DFT results

the yttrium scandium indium nitride YSc2In2N5 (Cmcm, orthorhombic) was studied in PET-OMAD-S (machine-learned potential), where its transverse speed of sound in a polycrystal equals 4.156 km/s and its elastic Debye temperature equals 592.8 K. HgSrAsBr (Pmm2, orthorhombic) was studied in PBE, where its transverse speed of sound in a polycrystal equals 1.302 km/s and its elastic Debye temperature equals 135.0 K. the vanadium tantalum niobium carbide VTaNbC3 (P-3m1, trigonal) (P-3m1 configuration, 33% heteroatomic pairs) was studied in PET-MAD-S 1.6 (machine-learned potential), where its transverse speed of sound in a polycrystal equals 4.049 km/s and its elastic Debye temperature equals 610.7 K. Within PBEsol, ordered Sn0.2Si0.8 (C2/m, monoclinic) is found to have a transverse speed of sound in a polycrystal of 3.812 km/s and an elastic Debye temperature of 446.1 K. CuAu-ordered Ga0.5Al0.5As (P-4m2, tetragonal) was studied in PBE, where its transverse speed of sound in a polycrystal equals 3.050 km/s and its elastic Debye temperature equals 350.8 K. Si (Ia-3, cubic) was studied in modified Tersoff (force field), where its transverse speed of sound in a polycrystal equals 2.735 km/s and its elastic Debye temperature equals 351.3 K. Experiment gives it a Debye temperature of 517 K (polycrystal, calorimetric, low-temperature heat capacity). Experiment gives Si (Fd-3m) a transverse speed of sound of 5.35 km/s (298 K, isotropic average from elastic moduli). Within PBEsol, the palladium platinum iodide PdPtI4 (Pc, monoclinic) is found to have a transverse speed of sound in a polycrystal of 1.180 km/s and an elastic Debye temperature of 122.9 K. the Zr-V-Mo compound ZrVMo2 (P2/m, monoclinic) was studied in PBEsol, where its transverse speed of sound in a polycrystal equals 2.422 km/s and its elastic Debye temperature equals 323.2 K. HfVMo2 (P2/m) was studied in PBEsol, where its transverse speed of sound in a polycrystal equals 2.275 km/s and its elastic Debye temperature equals 303.8 K. TaCu3As2I2 (Cc, monoclinic) was studied in PET-OMat-S (machine-learned potential), where its transverse speed of sound in a polycrystal equals 1.596 km/s and its elastic Debye temperature equals 179.0 K. In3P2As (Imm2, orthorhombic) was studied in r2SCAN, where its transverse speed of sound in a polycrystal equals 2.547 km/s and its elastic Debye temperature equals 283.1 K. ordered Mg0.75Zn0.25Se (Cm, monoclinic) was studied in PBE, where its transverse speed of sound in a polycrystal equals 2.204 km/s and its elastic Debye temperature equals 248.2 K. the cadmium antimonide CdSb2 (Pna2_1, orthorhombic) was studied in PBE, where its transverse speed of sound in a polycrystal equals 1.662 km/s and its elastic Debye temperature equals 165.7 K. Within r²SCAN+rVV10, body-centered tetragonal ZnO is found to have a transverse speed of sound in a polycrystal of 2.428 km/s and an elastic Debye temperature of 354.8 K. In experiments on ZnO (P63mc), the transverse speed of sound is 2.945 km/s (300 K). In experiments on ZnO (wurtzite, P63mc), the Debye temperature is 416 K (extrapolated to 0 K). diamond-cubic Ge (Fd-3m, cubic) was studied in PBE, where its transverse speed of sound in a polycrystal equals 2.974 km/s and its elastic Debye temperature equals 339.2 K. When it is measured, the transverse speed of sound is 3.1 km/s (293 K) and the Debye temperature is 378 K (diamond, 0 K). Within PBE, InBPSb (R3m, rhombohedral) is found to have a transverse speed of sound in a polycrystal of 2.929 km/s and an elastic Debye temperature of 343.1 K. the Cr-Ta compound CrTa (Cmmm, orthorhombic) was studied in PBEsol, where its transverse speed of sound in a polycrystal equals 2.449 km/s and its elastic Debye temperature equals 335.6 K. Within PBEsol, the scandium lead tantalum oxide ScPb2TaO6 (Amm2, orthorhombic) is found to have a transverse speed of sound in a polycrystal of 2.439 km/s and an elastic Debye temperature of 339.9 K. Within r2SCAN, AlGaAsSb (Pmm2, orthorhombic) is found to have a transverse speed of sound in a polycrystal of 2.869 km/s and an elastic Debye temperature of 320.4 K. Within PBEsol, the Lu-Hf-Zr compound LuHf2Zr (Pmm2, orthorhombic) is found to have a transverse speed of sound in a polycrystal of 2.212 km/s and an elastic Debye temperature of 257.5 K. Within PET-OMat-S (machine-learned potential), InAgKCsCl6 (P4_2/mmc, tetragonal) is found to have a transverse speed of sound in a polycrystal of 1.536 km/s and an elastic Debye temperature of 165.0 K. ordered Hf0.5Zr0.5O2 (P2_1/c, monoclinic) was studied in PBEsol, where its transverse speed of sound in a polycrystal equals 3.669 km/s and its elastic Debye temperature equals 524.5 K. Within GFN1-xTB (tight binding), Ge3Si11 (R3m, rhombohedral) is found to have a transverse speed of sound in a polycrystal of 3.965 km/s and an elastic Debye temperature of 466.1 K. Within PBEsol, the iron zinc carbide Fe3ZnC (Pm-3m, cubic) is found to have a transverse speed of sound in a polycrystal of 3.881 km/s and an elastic Debye temperature of 589.6 K. Ag2Se (Cmce) was studied in PBE (remark: doubtful: it relaxed to a cell whose proportions differ from the given one's by over 8%), where its transverse speed of sound in a polycrystal equals 1.026 km/s and its elastic Debye temperature equals 125.2 K. When Ag2Se (P212121) is measured, the Debye temperature is 141 K (298 K). Within PBEsol, Al3P2As (P3m1) is found to have a transverse speed of sound in a polycrystal of 3.922 km/s and an elastic Debye temperature of 469.3 K. Within PBEsol, GaAl5P3As3 (P3m1) is found to have a transverse speed of sound in a polycrystal of 3.534 km/s and an elastic Debye temperature of 420.5 K. HfZrGe2O8 (Cm) was studied in PBEsol, where its transverse speed of sound in a polycrystal equals 3.145 km/s and its elastic Debye temperature equals 451.9 K. zincblende ZnSe (F-43m, cubic) was studied in PBEsol, where its transverse speed of sound in a polycrystal equals 2.321 km/s and its elastic Debye temperature equals 274.1 K. Measurements on ZnSe (F-43m) find a transverse speed of sound of 2.46 km/s and a Debye temperature of 270 K (cubic, single crystal). Within PBE, AlGaPSb (Pmm2, orthorhombic) is found to have a transverse speed of sound in a polycrystal of 2.980 km/s and an elastic Debye temperature of 335.9 K. GeSi4C5 (I-4m2) was studied in PBE, where its transverse speed of sound in a polycrystal equals 6.877 km/s and its elastic Debye temperature equals 1018 K. the magnesium hafnium titanium oxide MgHfTiO5 (Amm2, orthorhombic) was studied in PBEsol, where its transverse speed of sound in a polycrystal equals 3.476 km/s and its elastic Debye temperature equals 502.3 K.